When rhombohedral Cr1 Cu1 S2 (space group No. 160) is calculated with WC, the maximum site-projected spin moment is 2.966 μ_B. In the lab, it shows an ordered moment of 2.37 μB (for Cr, by neutron diffraction).
When Al substituting for Si (site 1 of 10) in SnSi5 (space group P3m1) (1 in 30) is calculated with r2SCAN, the density of states within about 0.4 eV of the Fermi energy is 0.077 states/eV per atom.
We ran r2SCAN+SOC on a neutral H_i center in tetragonal Bi1 S4 Sr3 (space group No. 139) (32-atom cell) and found that its density of states within about 0.4 eV of the Fermi energy is 0.125 states/eV per atom.
When the (11-20) surface of UCu2P2 (space group P-3m1) (5.8 Å film) is calculated with PBEsol+SOC, the workfunction is 3.76 eV.
When the (11-20) facet of trigonal As2 K2 Pb1 Sn1 (space group No. 156) (4.2 Å film) is calculated with r2SCAN, the surface energy is 0.35 J/m2.
When the (100) surface of LaIrRhSnP (space group P4/nmm) (4.1 Å film) is calculated with r2SCAN+SOC, the workfunction is 3.97 eV.
When orthorhombic Dy1 In2 Ni1 (space group No. 63) is calculated with PBEsol, the unit cell dimension a is 4.286 Å, the length of lattice vector b is 10.20 Å, the c-axis length is 7.414 Å, the ρ is 9.235 g cm⁻³, the mean nearest-neighbour (NN) spacing is 2.706 Å and the shortest nearest-neighbor distance is 2.644 Å.
We ran r2SCAN on AgGaP2S6 (space group C2) and found that its effective mass of electrons is 0.41 m₀.
When monoclinic Sb1 Se4 Ti1 (space group No. 12) is calculated with rVV10, the bulk elastic modulus is 38 GPa.
When a neutral Si_i center in tetragonal Al1 K1 O4 Si1 (space group No. 82) (28-atom cell, from the pure elements) is calculated with LAK (remark: doubtful: it includes the strain energy of another functional's geometry), the formation energy E_f is 4.70 eV.
We ran HSE06 on an As_Zn center in monoclinic N6 Zn1 (space group No. 5) (1 in 4) (remark: doubtful) and found that its calculated maximum bandgap in the neighbourhood of the Fermi energy is 2.007 eV.
We ran PBEsol on a W_Zr center in hexagonal Hf1 N2 Zr1 (space group No. 187) (1 in 9) and found that its density of states within about 0.4 eV of the Fermi energy is 0.267 states/eV per atom.
We ran r2SCAN+SOC on tetragonal As4 Ca1 Cu4 F4 Pb3 (space group No. 107) (remark: doubtful: it includes the strain energy of another functional's geometry) and found that its ΔHf is -1.13 eV/atom.
We ran vdW-DF2 on H substituting for O (next to 2 Ta) in Ba3ScTa2O9 (space group P-3m1) (1 in 18) and found that its density of states within about 0.4 eV of the Fermi energy is 0.315 states/eV per atom.
When O substituting for S in RhBiS2 (space group R-3m) (1 in 14) is calculated with SevenNet-0 (machine-learned potential), the ΔE_sub is -0.71 eV.
We ran HSE06+BSE on HfZrO4 (space group Pmn21) and found that its R at 589 nm is 17.49 % and its index of refraction at 589 nm is 2.438.
We ran HSE06 on a neutral H interstitial in Ta4Al5 (space group I4/mmm) (27-atom cell, Ta-rich) (remark: doubtful: it includes the strain energy of another functional's geometry) and found that its formation energy E_f is 0.23 eV.
When the (001) facet of cubic CmAs (space group No. 225) (8.7 Å film) is calculated with HSE06, the calculated VBM–CBM gap is 0.00 eV.
When the (11-20) facet of rhombohedral Al5 As3 Sb2 (space group No. 160) (8.3 Å film) is calculated with HSE06, the calculated VBM–CBM gap is 1.50 eV.
When monoclinic C5 Ti6 (space group No. 12) is calculated with r2SCAN, the calculated VBM–CBM gap is 0.00 eV.
When a neutral Al vacancy (site 2 of 3) in TiRh4Al5 (space group P4/mmm) (40-atom cell) is calculated with r2SCAN, the average outward displacement of the defect's nearest neighbors is -0.003 Å and the maximum displacement of a host atom from its unrelaxed position is 0.075 Å.
When the (001) surface of Ta2Cr (space group I4/mmm) (14.5 Å film) is calculated with HISS, the workfunction is 4.20 eV.
We ran TM on a neutral Ta-on-Te antisite (2-fold site) in TaTe5 (space group Cmcm) (36-atom cell) and found that its density of states within about 0.4 eV of the Fermi energy is 0.437 states/eV per atom.
When the (110) facet of tetragonal Ga4 Rh1 (space group No. 114) (10.5 Å film) is calculated with BLYP, the workfunction is 3.92 eV.
We ran AM05 on a Cu_Mg center in monoclinic Mg1 S1 Se3 Zn3 (space group No. 8) (1 in 4) (remark: doubtful) and found that its net spin magnetic moment per cell is 0.461 μ_B and its maximum site-projected spin moment is 0.148 μ_B.
When Ta2W4Ga7B (space group C2) is calculated with PET-OMAD-S (machine-learned potential) (remark: doubtful: the cell and its end members may not have kept one structure), the mixing energy relative to TaW2B4 and TaW2Ga4 in the Immm structure is 195.0 meV per atom.
We ran MS-PBEl on a neutral V_Ag center in cubic Ag1 Mg2 Y1 (space group No. 216) (32-atom cell, from the pure elements) (remark: doubtful: it includes the strain energy of another functional's geometry) and found that its formation energy E_f is 1.84 eV.
We ran PBEsol on tetragonal Al1 Cu4 La2 Sn3 (space group No. 115) and found that its density of states within about 0.4 eV of the Fermi energy is 0.400 states/eV per atom.
We ran HSEsol on orthorhombic Fe5 Si1 (space group No. 65) and found that its density of states within about 0.2 eV of the Fermi energy is 0.362 states/eV per atom, its spin polarization near the Fermi level is -36.16 % and its maximum site-projected spin moment is 2.889 μ_B.
When tetragonal Ag2 Cu1 P1 S4 (space group No. 82) is calculated with r2SCAN, the unit cell dimension a is 5.637 Å, the c-axis length is 10.00 Å, the ρ is 4.582 g cm⁻³, the mean nearest-neighbour (NN) spacing is 2.218 Å and the shortest nearest-neighbor distance is 2.066 Å.
We ran r2SCAN on LiFeMoO4Cl (space group P21/m) and found that its unit cell dimension a is 5.057 Å, its length of lattice vector b is 6.838 Å and its c-axis length is 7.026 Å.
When cubic Ba2 Mg1 O6 Pt1 (space group No. 225) is calculated with r2SCAN, the density of states within about 0.4 eV of the Fermi energy is 0.636 states/eV per atom.